Simulation summary

According to PET-OMat-S+D3(BJ) (machine-learned potential), Sc2O3 (R3m) (+0.5% uniaxial strain along [1-100]) has a volume of 12.3 Å³ per atom. Experiment gives unstrained Sc2O3 (Ia-3) a volume of 11.92 Å³/atom (diffraction).
According to r²SCAN+rVV10, AlNbC2 (P-6) has a calculated band gap of 0.00 eV.
According to PBEsol, BeCo3O4 (I-42m) (remark: not the ground state; doubtful) has a density of 5.489 g/cm³, a mean distance to the nearest neighbour of 1.729 Å, a lattice constant a of 4.194 Å, a lattice constant c of 8.592 Å and a mean distance from the Co site to its 4 nearest neighbours of 1.912 Å.
At the PBEsol level, a nanosheet of Mo1 S3 Se1 W1 (in-plane uniaxial ε = +1.6%, ⊥ shortest lattice translation) shows a calculated band gap of 1.73 eV.
According to PET-OMat-S (machine-learned potential), Cd2 Ge2 Se1 Te3 (No. 47) (remark: without LO-TO splitting) has a highest zone-center phonon frequency of 118 cm⁻¹.
At the PBEsol level, Al1 Ga2 In1 O6 (No. 146) ((0001) in-plane biaxial strain of +1.2%) shows a lowest optical phonon at the zone centre (negative if imaginary) of 147.1 cm⁻¹, a mean electronic relative permittivity of 4.333, a long-wavelength refractive index (mean over directions) of 2.082 and a birefringence (extraordinary less ordinary index) of -0.038.
At the LDA level, rock-salt InTe ((001) in-plane biaxial strain of +1%) shows a density of 7.075 g/cm³, a mean distance to the nearest neighbour of 3.020 Å, a shortest distance from Te to its first shell of neighbours of 3.020 Å, a longest distance from Te to its first shell of neighbours of 3.069 Å and a strain normal to the (001) plane of -0.630 %. Measurements on unstrained InTe (I4/mcm) find a density of 6.29 g/cm³ (298 K).
At the optB88-vdW level, Ge1 Sn1 Te2 (No. 31) ((010) in-plane biaxial strain of -0.8%) shows a volume of 32.2 Å³ per atom.
According to PBEsol, O8 Si3 Ti1 (No. 65) has a volume of 8.5 Å³ per atom.
At the LDA level, GaAl2Sb3 (P3m1) shows an elastic Debye temperature of 284.9 K.
According to AM05, Pb5 Se3 Te2 (No. 12) ((001) in-plane biaxial strain of +0.5%) has a calculated smallest direct gap of 0.533 eV.
According to PBEsol, CsLaTi2S6 (P-6m2) has a density of 4.398 g/cm³, a mean distance to the nearest neighbour of 2.579 Å, a lattice constant a of 6.568 Å, a lattice constant c of 5.659 Å and a mean distance from the S site to its 2 nearest neighbours of 2.405 Å.